DFT results

mercury(II) fluoride [Fm-3m]
functional: r2SCAN+rVV10
cell volume per atom: 14.2 Å3/atom
experiment: volume = 14.17 Å³/atom (diffraction)

3C-gallium(III) phosphide
functional: DFT (PBEsol)
electron effective mass: 0.30 m_e
experiment: electron mass = 0.25 m_e (n-type, cyclotron mass, B along [100], pulsed-field cyclotron resonance)

SrBi2O6 [P-31m]
functional: PBE0@PBE
theoretical min. direct gap: 3.600 eV

diyttrium carbide [R-3m], -1.5% uniaxial strain along [0001]
functional: DFT (PBEsol)
length of lattice vector a: 3.569 Å
cell parameter along the c axis: 17.99 Å
density ρ: 4.765 g/cm3
mean nearest-neighbour distance: 2.453 Å
shortest center-to-vertex distance in the C coordination polyhedron: 2.453 Å
longest C bond length in the first coordination shell: 2.453 Å
experiment: unstrained Y2C (R-3m): a = 3.616, c = 17.965 Å

ordered Hf0.5Ti0.5O2 [I4_1/amd]
functional: DFT (PBEsol)
theoretical E_g: 3.57 eV
experiment: Hf0.5Ti0.5O2 (orthorhombic, Pbcn): optical gap = 3.42 eV (film, annealed, indirect allowed transition, XPS Hf:Ti 0.38:0.62, optical absorption)

BaCl2 [Fm-3m], on the lattice of SrCl2
functional: DFT (PBEsol)
B_0: 63 GPa
experiment: unstrained BaCl2 (Pnma): bulk modulus = 47.2 GPa

Ba2Mg4BiAs3 [Cm]
functional: PET-OMAD-S (machine-learned potential)
E_form: -0.84 eV/atom

RhCuAl2 [P3m1], on the lattice of AgCuAl2
functional: WC
theoretical E_g: 0.00 eV

Li3As [P63/mmc]
functional: B3LYP
theoretical min. direct gap: 3.206 eV

TiNbC2 [P4/nmm], 2 + 2 superlattice
functional: DFT (PBEsol)
basal-plane ρ_e-ph at 300 K: 17.64 micro-ohm cm
phonon-limited electrical resistivity ρ_c at 300 K: 26.04 micro-ohm cm
electron-phonon coupling strength λ: 0.513
electronic MFP λ_e (T = 300 K): 6.201 nm

TiMoN [P3m1]
functional: r2SCAN meta-GGA
E_form: -0.94 eV/atom

ScCuS2 [P3m1]
functional: r2SCAN meta-GGA
E_form: -1.53 eV/atom